Calculated properties

| compound | symmetry | method | theoretical electronic band gap [eV] | lab value |
|---|---|---|---|---|
| Se2Br | Cm | HSE | 2.44 | - |
| NbHSe2 | P63/mmc | GGA-PBE | 1.89 | - |
| PtSeS | Pnma, #62 | HSE | 0.99 | - |
| bismuth nickelate | Pm, #6 | r2SCAN+U | 0.73 | BiNiO3 (triclinic distorted perovskite, P-1): band gap = 1.1 eV (powder, soft X-ray emission and absorption) |
| Ti2N2S | P6_3/mmc, #194 | HSE | 0.33 | - |
| Ba2HfSnO6 | Fm-3m, #225 | HSEsol | 6.14 | - |
| Sr5Cr5O14 | R-3m, #166 | r2SCAN+U | 0.00 | - |
| Li2LaRh | Fm-3m, #225 | r2SCANh | 0.00 | - |
| titanium trichloride | P-1, #2 | r2SCAN+rVV10 | 0.50 | - |
| scheelite-type hafnium silicate | - | HSE | 6.73 | HfSiO4 (amorphous): band gap = 6.0 eV |
| BiCuOS | P4/nmm | r²SCAN | 0.76 | band gap = 1.1 eV (tetragonal ZrCuSiAs type, powder, 300 K, UV-Vis diffuse reflectance) |
| K2AgCd3As3 | P4/nmm, #129 | r²SCAN | 0.00 | - |
| K2Au7Zn3 | P-6m2, #187 | r²SCAN | 0.00 | - |
| (P4N4Br8)(Br2)2 | P-1, #2 | HSE | 3.48 | - |
| zinc germanium arsenide | P-4m2, #115 | HSE | 0.14 | ZnGeAs2 (chalcopyrite, I-42d): band gap = 1.16 eV |
| Cs2NaBi | Fm-3m, #225 | HSE | 0.00 | - |